First-principles data

YBiTe3 in R3m
functional: the study of doping limits (r²SCAN+rVV10, against HSE06's band edges)
n-type doping limit below the CBM: 0.42 eV
p-type dopability limit above the valence band edge: -0.01 eV

KGe3As3(001) surface in Pnma
functional: r²SCAN+rVV10
VBM depth below vacuum: 3.19 eV

C14 YMg2 in P6_3/mmc
functional: DFT (r2SCAN)
atomic volume: 26.1 Å3/atom
lab value: volume = 25.65 Å³/atom (diffraction)

MgSnAsP in I2_12_12_1
functional: DFT (r2SCAN)
calculated direct band gap: 1.37 eV

Cs4MgCl6 in R-3c
functional: DFT (r2SCAN)
calculated density: 3.25 g/cm^3
E_hull (compound itself excluded from the hull): 8 meV atom⁻¹
E_coh: 3.37 eV atom⁻¹

Mg2HgTe3 in Cc, interstitial F
functional: r²SCAN+rVV10, against HSE06's band edges
EC − ED: 1.64 eV
acceptor level above the VBM: 0.44 eV
deepest defect level measured from the nearest band edge: 0.44 eV

Ba3SrTi4O12 in I4mm
functional: r²SCANh
calculated energy gap including spin-orbit interaction: 3.09 eV
calculated density: 5.81 g/cm^3
E_hull (compound itself excluded from the hull): 6 meV atom⁻¹

β-HfNCl
functional: hybrid DFT (HSE06)
calculated direct band gap: 3.63 eV
lab value: smallest direct gap = 4.0 eV (powder, optical spectroscopy)

LiLaBi2 in P4/nmm
functional: DFT (r2SCAN)
calculated density: 8.13 g/cm^3
E_hull (compound itself excluded from the hull): -17 meV atom⁻¹
E_coh: 3.42 eV atom⁻¹
total DOS at the Fermi energy: 0.28 per eV per atom

Sr2PaF11 in Ibam
functional: DFT (r2SCAN)
total magnetic moment per atom: 0.00 μ_B/atom

YNbGe in P4/nmm
functional: DFT (r2SCAN)
Wulff shape elongation: 1
flatness of the minimum-surface-energy crystal shape: 1.64
percentage of total facet area from the dominant form in the equilibrium morphology: 35.5 %
weighted surface energy of the Wulff shape: 1.45 J/m2
E_f of a 5 nm nanoparticle: -0.499 eV atom⁻¹
sphericity of the Wulff shape: 0.90

Sr2Hf7O16 in R-3
functional: r²SCAN+rVV10
calculated density: 8.99 g/cm^3
E_hull (compound itself excluded from the hull): 6 meV atom⁻¹
E_coh: 7.65 eV atom⁻¹